{"compound": "Sc3Ru4Zn", "space_group": "R-3m, rhombohedral", "method": "PBEsol", "formation energy per atom [eV/atom]": -0.33}
{"compound": "ZrRh2Cu", "space_group": "I4/mmm, tetragonal", "method": "MS0", "formation energy per atom [eV/atom]": -0.55}
{"compound": "V4HfSiN2", "space_group": "P-6m2, hexagonal", "method": "SevenNet-0 (machine-learned potential)", "formation energy per atom [eV/atom]": -0.72}
{"compound": "HfTiO4", "space_group": "Cmmm", "method": "RPA@r2SCAN", "formation energy per atom [eV/atom]": -3.42, "experiment": "HfTiO4 (orthorhombic alpha-PbO2 type, disordered, Pbcn): formation enthalpy = -2034 kJ/mol, or -3.513 eV/atom (powder, 298 K, oxide-melt solution calorimetry with tabulated oxide enthalpies)"}
{"compound": "PdPtAu7", "space_group": "P-31m, trigonal", "method": "vdW-DF-cx", "remark": "doubtful: it includes the strain energy of another functional's geometry", "formation energy per atom [eV/atom]": -0.01}
{"compound": "LaPbBi2", "space_group": "P4/mmm, tetragonal", "method": "PBEsol", "formation energy per atom [eV/atom]": -0.58}
{"compound": "Cs2Ca2H2Cl3F", "space_group": "Cmme, orthorhombic", "method": "r2SCAN+SOC", "formation energy per atom [eV/atom]": -2.08}
{"compound": "Ta3Mo5", "space_group": "R32, rhombohedral", "method": "MACE-MPA-0 (machine-learned potential)", "formation energy per atom [eV/atom]": 0.01}
{"compound": "RuVCoGa", "space_group": "F-43m, cubic", "method": "HSE06", "formation energy per atom [eV/atom]": -0.50}
{"compound": "Hg3ZrSe2Br6", "space_group": "P2_1/c, monoclinic", "method": "TPSS", "remark": "doubtful: it includes the strain energy of another functional's geometry", "formation energy per atom [eV/atom]": -0.85}
{"compound": "ZrMo3S6Te2", "space_group": "P3m1, trigonal", "method": "rev-vdW-DF2", "formation energy per atom [eV/atom]": -0.88}
{"compound": "ordered In0.8Ga0.2As", "space_group": "I-4, tetragonal", "method": "r2SCAN", "formation energy per atom [eV/atom]": -0.40}
{"compound": "Cs2CuAuCl6", "space_group": "I4/mmm, tetragonal", "method": "PBEsol", "formation energy per atom [eV/atom]": -1.18}
{"compound": "MnAu5", "space_group": "Cmmm", "method": "r2SCAN", "formation energy per atom [eV/atom]": -0.15}
{"compound": "Ti2V2CN3", "space_group": "Cmmm, orthorhombic", "method": "PBEsol", "formation energy per atom [eV/atom]": -1.39}
{"compound": "TlInF2", "space_group": "Amm2", "method": "PET-MAD-S 1.6 (machine-learned potential)", "formation energy per atom [eV/atom]": -1.86}
{"compound": "KGe6", "space_group": "Cmcm, orthorhombic", "method": "AM05", "remark": "doubtful: it includes the strain energy of another functional's geometry", "formation energy per atom [eV/atom]": -0.06}
{"compound": "ZrNi3Ge4", "space_group": "Pm, monoclinic", "method": "RPA@r2SCAN", "formation energy per atom [eV/atom]": -0.21}
{"compound": "Ni5Ag3", "space_group": "Cmmm, orthorhombic", "method": "PBEsol", "formation energy per atom [eV/atom]": 0.27}
{"compound": "Cu2ZnGeSe4 (copper zinc germanium selenide)", "space_group": "Ama2, orthorhombic", "method": "PBEsol", "formation energy per atom [eV/atom]": -0.34}
{"compound": "Zr3PdNiCuAl3", "space_group": "P-6, hexagonal", "method": "TM", "remark": "doubtful: it includes the strain energy of another functional's geometry", "formation energy per atom [eV/atom]": -0.60}
{"compound": "Fe7Co2Al3", "space_group": "Immm, orthorhombic", "system": "Immm ordering, 33% unlike pairs", "method": "HSE06", "remark": "doubtful: it includes the strain energy of another functional's geometry", "formation energy per atom [eV/atom]": -0.16}
{"compound": "FeNi12Ag3", "space_group": "P4/mmm, tetragonal", "method": "PET-OMat-S (machine-learned potential)", "formation energy per atom [eV/atom]": 0.15}
{"compound": "Pd2PtB2", "space_group": "C2, monoclinic", "method": "revTPSS", "remark": "doubtful: it includes the strain energy of another functional's geometry", "formation energy per atom [eV/atom]": -0.18}
{"compound": "Au3Bi", "space_group": "Pmmn, orthorhombic", "method": "r2SCAN", "formation energy per atom [eV/atom]": 0.04}
{"compound": "C5H5FBrN", "space_group": "P21/m", "method": "PET-MAD-S 1.6+D3(BJ) (machine-learned potential)", "formation energy per atom [eV/atom]": -0.30}
{"compound": "PtNb2S6", "space_group": "P-1", "system": "P-1 order", "method": "optB88-vdW", "remark": "doubtful: it includes the strain energy of another functional's geometry", "formation energy per atom [eV/atom]": -1.00}
{"compound": "MnCo2Pd", "space_group": "P3m1", "method": "PBEsol", "formation energy per atom [eV/atom]": 0.17}
{"compound": "MgZrPdZn", "space_group": "F-43m, cubic", "method": "WC", "formation energy per atom [eV/atom]": -0.50}
{"compound": "C6H6I2N2O", "space_group": "P-1", "method": "N12", "remark": "doubtful: it includes the strain energy of another functional's geometry", "formation energy per atom [eV/atom]": -0.22}
{"compound": "Ru4Cu3Ag2", "space_group": "Imm2, orthorhombic", "method": "PBEsol", "formation energy per atom [eV/atom]": 0.38}
{"compound": "KInCl3", "space_group": "R3, rhombohedral", "method": "LDA", "formation energy per atom [eV/atom]": -1.57}